GFN1-xTB (tight binding) gives orthorhombic SnCGeSi5 (Pmm2) a volume of 20.3 Å3/atom.

LDA (VWN) gives orthorhombic W5Pt (Cmmm) a mean density of states in a window of roughly ±0.2 eV centred on EF of 0.873 states/eV per atom.

MS0 gives monoclinic Al2InB2As5 (Cm) a volume of 19.8 Å3/atom.

MACE-MPA-0 (machine-learned potential) gives tetragonal Cs2K2OIBr (I4mm) a volume of 39.7 Å3/atom.

HSE06 hybrid DFT gives ZnInF5 (C2/c) an E_form of -2.55 eV atom⁻¹.

r2SCAN+D3(BJ) predicts that rhombohedral Sc2SiGeS6 (R3) has a calculated density of 2.979 g cm⁻³, a mean nearest-neighbor separation of 2.266 Å, a lattice parameter along the a axis of 6.249 Å, a lattice parameter c of 18.94 Å and an average first-shell bond length around the S site of 2.184 Å.

r2SCAN meta-GGA predicts that cubic NbRh3 (Pm-3m) (+3% biaxial strain in the (110) plane, other dimensions held) (remark: without LO-TO splitting) has a highest-frequency Γ mode without LO–TO splitting of 208 cm⁻¹.

Measurements on unstrained AgAlS2 (P3m1) find a volume of 18.14 Å³/atom (diffraction). r2SCAN meta-GGA predicts that rhombohedral silver aluminum sulfide (AgAlS2) (R-3m) (-1% biaxial strain in the (0001) plane) has a volume of 19.2 Å3/atom.

r2SCAN+rVV10 gives Ag2CdHfSe2Te2 (Fmm2) (remark: doubtful) an average electron effective mass of 0.71 m_0.

When unstrained AgInSe2 (chalcopyrite, I-42d) is measured, the band gap is 1.22 eV (300 K, optical absorption). HSE03 gives chalcopyrite silver indium selenide (-1.5% uniaxial strain along [110]) a computed Eg (direct) of 0.809 eV.

HSE06 hybrid DFT predicts that trigonal AgPd (P3m1) has a mean density of states in a window of roughly ±0.2 eV centred on EF of 0.471 states/eV per atom and an average Fermi velocity of 6.056 10⁵ m/s.

MACE-MPA-0 (machine-learned potential) predicts that ferroelectric lithium niobate (+2.4% shear strain between [0001] and [1-100]) has an energy relative to the unstrained structure of 0.673 meV per atom and a shear stress τ of 0.811 GPa.

vdW-DF-cx gives tetragonal MoRhPt (I4mm) (remark: doubtful: it includes the strain energy of another functional's geometry) an E_form of -0.27 eV atom⁻¹.

r2SCAN meta-GGA gives monoclinic ScAg3As2O8 (C2/m) (at 2 GPa) a volume of 13.1 Å3/atom.

Experimentally, unstrained Ni2SiO4 (Fd-3m) has a volume of 9.30 Å³/atom (296 K, diffraction). DFT (PBEsol) gives gamma-nickel orthosilicate (-1.6% biaxial strain in the (110) plane) a volume of 9.1 Å3/atom.

MS1 gives cubic ReGe (P213) a mean density of states in a window of roughly ±0.2 eV centred on EF of 0.691 states/eV per atom.

HSE06 hybrid DFT gives BeCdSi2As4 (I-4) (-2.25% uniaxial strain along [001]) a lattice parameter along the a axis of 5.632 Å, a lattice parameter c of 10.68 Å, a calculated density of 4.679 g cm⁻³, a mean nearest-neighbor separation of 2.352 Å, a shortest Si–neighbor distance in the first coordination shell of 2.347 Å and a longest Si bond length in the first coordination shell of 2.380 Å.

DFT (PBEsol) gives InBAl2Sb4 (I-4) a minimum optical phonon frequency ω_min at the Γ point (imaginary modes negative) of 56.94 cm⁻¹.

r2SCAN meta-GGA gives baddeleyite-type TaNO (+1.6% biaxial strain in the (010) plane, other dimensions held) an energy relative to the unstrained structure of 10.86 meV per atom and a mean in-plane stress σ∥ (positive = tensile) of 9.771 GPa.

PET-MAD-S 1.6+D3(BJ) (machine-learned potential) predicts that rhombohedral SbGaF6 (R-3) has a bulk modulus B0 of 26 GPa.

MACE-MPA-0 (machine-learned potential) gives Tl2PBi (I-42d) a bulk modulus B0 of 35 GPa.

vdW-DF-cx gives tetragonal Rb2CaCl4 (I4/mmm) a C13 of 10.85 GPa, a C33 of 47.30 GPa, a C44 of 6.97 GPa, an isotropic Poisson ratio (VRH) of 0.294, a longitudinal wave velocity of the polycrystalline aggregate of 3.886 km s⁻¹ and a transverse wave speed cT in a polycrystalline solid of 2.098 km s⁻¹.

PBEsol+D3 gives trigonal RbPbSbCl6 (P312) (remark: doubtful: it relaxed to a cell whose proportions differ from the given one's by over 8%) an E_form of -1.43 eV atom⁻¹.

HSE06 hybrid DFT gives tetragonal ScHf4Cu (P4/mmm) (remark: doubtful: it includes the strain energy of another functional's geometry) an E_form of -0.02 eV atom⁻¹.

DFT-LDA predicts that HgSbP (Cm) (-0.8% uniaxial strain along [010]) has a computed band gap Eg of 0.00 eV.

rVV10 predicts that trigonal SnGePb (P3m1) has a mean density of states in a window of roughly ±0.4 eV centred on EF of 0.402 states/eV per atom.

r2SCAN+rVV10 gives rhombohedral BaPd2Si (R-3m) an E_form of -0.71 eV atom⁻¹.

HSE06+BSE gives monoclinic K2LiF3 (C2/c) a binding energy of the lowest Q = 0 exciton of 1.738 eV, a lowest bright exciton energy of 6.035 eV and a n at 589 nm including e–h interaction of 1.468.

PET-OMat-S (machine-learned potential) gives monoclinic La2YFe3Si6 (C2/m) a transverse wave speed cT in a polycrystalline solid of 3.066 km s⁻¹ and a Debye temperature ΘD from the average sound velocity of 391.2 K.

r2SCAN meta-GGA gives Pd2Te (P63/mmc) a calculated density of 9.660 g cm⁻³, a mean nearest-neighbor separation of 2.698 Å, a lattice parameter along the a axis of 3.958 Å, a lattice parameter c of 8.629 Å and a ⟨dNN⟩ (Pd site, 7-fold coordination) of 2.725 Å.

r2SCAN meta-GGA gives orthorhombic La2Si (Cmcm) a mean density of states in a window of roughly ±0.2 eV centred on EF of 0.831 states/eV per atom, a polarization-averaged intraband plasma energy of 2.155 eV and a directionally averaged resistivity–mean free path product of 35.85 10⁻¹⁶ Ω m².

vdW-DF3-opt2 predicts that RbZnGaBr6 (P312) has a bulk modulus B0 of 19 GPa.